When ordered W$_{0.75}$Mo$_{0.25}$S$_{1.25}$Se$_{0.75}$ (Pm) (at 8 GPa) is calculated with rev-vdW-DF2, the volume is 17.0 Å³ per atom.
Experiment gives unstrained CuBr (F-43m) a volume of 23.09 Å³/atom (diffraction). We ran PBE+D3(BJ) on CuBr-IV (P4/nmm) (+0.75% biaxial strain in the (001) plane) (remark: doubtful: the cell may not be fully relaxed) and found that its volume is 21.0 Å³ per atom.
We ran DFT (PBEsol) on NiCu9 (P-6m2) and found that its volume is 11.2 Å³ per atom.
When Mg7Ti (P-6m2) is calculated with EAM (force field), the volume is 21.7 Å³ per atom.
We ran PET-MAD-S 1.6 (machine-learned potential) on LiTaS3 (R3c) and found that its volume is 19.0 Å³ per atom.
We ran PET-OMat-S+D3(BJ) (machine-learned potential) on ordered Si$_{0.5}$Sn$_{0.5}$O$_2$ (Cmmm) and found that its volume is 10.1 Å³ per atom.
We ran DFT (PBEsol) on MgZnO2 (Cm) (+1.5% biaxial strain in the (001) plane) and found that its volume is 12.0 Å³ per atom.
We ran DFT (PBEsol) on the cerium zirconium oxide Ce$_3$ZrO$_8$ (C2/c) (+1.2% biaxial strain in the (010) plane) and found that its volume is 12.9 Å³ per atom.